According to HISS, La₄Pt₂Cu₃Ag₃ [#42] (remark: doubtful: it relaxed to a cell whose proportions differ from the given one's by over 8%) has a volume of 23.3 Å³ per atom. At the DFT (r2SCAN) level, FrAu₂CuSe₂ [#12] (+1% uniaxial deformation along [010]) shows a lattice constant a of 9.157 Å, a lattice constant b of 6.623 Å, a lattice constant c of 6.462 Å, a density of 7.154 g/cm³, a mean distance to the nearest neighbour of 2.584 Å and a shortest distance from Fr to its first shell of neighbours of 3.719 Å. According to HSEsol, MoMnFeAl [#99] has a calculated band gap of 0.00 eV. According to vdW-DF2, Hf2SnSSe5 [P3m1] has a formation energy of -1.04 eV per atom. At the DFT (r2SCAN) level, BaNi3O4 [Cmmm] (remark: doubtful: the run may have ended in a false, metastable or unconverged electronic or spin state; without LO-TO splitting) shows a highest zone-center phonon frequency of 1284 cm⁻¹. At the hybrid DFT (HSE06) level, AgLi₂LaP₂ [#164] (-1.5% uniaxial deformation along [0001]) shows a volume of 17.9 Å³ per atom. According to r²SCAN+rVV10, Ga₄Ge₄Te₃S [#6] has a volume of 26.5 Å³ per atom. At the r²SCAN+D3(BJ) level, SO₂ [#41] (at a pressure of 3 GPa) shows a lowest optical phonon at the zone centre (negative if imaginary) of 89.22 cm⁻¹. According to rev-vdW-DF2, Ba₄Cl₃FAt₄ [#121] has a formation energy of -2.47 eV per atom. At the DFT (r2SCAN) level, In₄SnSb [#99] shows a resistivity times mean free path, ρλ (along c) of 15.85 10⁻¹⁶ Ω m². At the PET-MAD-S 1.6 (machine-learned potential) level, RbAlF₄ [#123] shows a formation energy of -3.67 eV per atom. At the hybrid DFT (HSE06) level, Na2CuAs [Cmcm] (+2% uniaxial strain along [001], other dimensions held) shows a calculated band gap of 1.26 eV. At the HISS level, AcLuS₃ [#63] shows a lowest optical phonon at the zone centre (negative if imaginary) of 54.59 cm⁻¹. At the DFT (r2SCAN) level, Zn₄InGaO₇ [#194] shows a lowest optical phonon at the zone centre (negative if imaginary) of 26.32 cm⁻¹, a mean electronic relative permittivity of 4.152 and a long-wavelength refractive index (mean over directions) of 2.038. According to hybrid DFT (HSE06), Ga2O3 [Pbcn] has a lowest optical phonon at the zone centre (negative if imaginary) of 137.9 cm⁻¹. According to DFT (PBEsol), CaTl₂I₄ [#12] has a lattice constant a of 14.86 Å, a lattice constant b of 4.591 Å, a lattice constant c of 9.373 Å, a density of 5.641 g/cm³, a mean distance to the nearest neighbour of 3.170 Å and a β of the conventional cell of 118.3 °. According to DFT (r2SCAN), ScSbNi₂O₆ [#146] (-0.5% biaxial strain parallel to (112̄0)) (remark: not the ground state) has a volume of 10.8 Å³ per atom. According to TASK, CaBeSi [#216] has a hole mass (harmonic mean over directions) of 0.480 m_e. At the hybrid DFT (HSE06) level, Zr₂SSeTe₂ [#44] shows a calculated band gap of 0.00 eV. At the optB88-vdW level, KRb3Ag4Se4 [I4mm] (+5.4% shear strain between [001] and [110]) shows a calculated smallest direct gap of 0.417 eV. According to PET-MAD-S 1.6 (machine-learned potential), CdAsP [C2] has a bulk modulus of 42 GPa. According to MACE-MPA-0 (machine-learned potential), TiMo₂Pt₂Al₃ [#99] (remark: without LO-TO splitting) has a highest zone-center phonon frequency of 286 cm⁻¹. According to MACE-MPA-0 (machine-learned potential), TaIn₂ [#123] has a highest zone-centre vibration of the computed cell of 181.8 cm⁻¹. At the BEEF-vdW level, Ca₂Tl₃Al [#8] shows a calculated band gap of 0.00 eV. According to DFT (PBEsol), Ti₇NbC₄ [#160] has a lowest optical phonon at the zone centre (negative if imaginary) of 194.4 cm⁻¹. According to DFT (r2SCAN), open-framework Si (Si24) (-0.8% uniaxial deformation along [010]) has a calculated smallest direct gap of 0.742 eV. Measurements on unstrained Si (Cmcm) find a smallest direct gap of 1.39 eV (powder, optical absorption edge). At the hybrid DFT (HSE06) level, BaSr₃Sn₂S₈ [#5] shows a density of 3.687 g/cm³, a mean distance to the nearest neighbour of 2.554 Å, a lattice constant a of 10.55 Å, a lattice constant b of 7.262 Å, a lattice constant c of 10.51 Å and a β of the conventional cell of 90.33 °. At the hybrid DFT (HSE06) level, Fe₃Pb [#194] shows a formation energy of 0.17 eV per atom. According to DFT (r2SCAN), Ga7PAs4Sb2 [R3m] (remark: without LO-TO splitting) has a highest zone-center phonon frequency of 354 cm⁻¹. At the DFT (PBEsol) level, FeB-type TiSi [Pnma] (+1.6% biaxial strain in the (100) plane, other dimensions held) (remark: without LO-TO splitting) shows a highest zone-center phonon frequency of 439 cm⁻¹. According to OFR2, TaIrRhZn [#119] has a formation energy of -0.60 eV per atom. According to DFT (PBEsol), rhombohedral ScCuO₂ has a shear modulus (Hill average) of 46.01 GPa, a Young's modulus (Hill average) of 125.1 GPa, an elastic constant C11 of 217.1 GPa, an elastic constant C12 of 71.86 GPa and an elastic constant C13 of 108.6 GPa.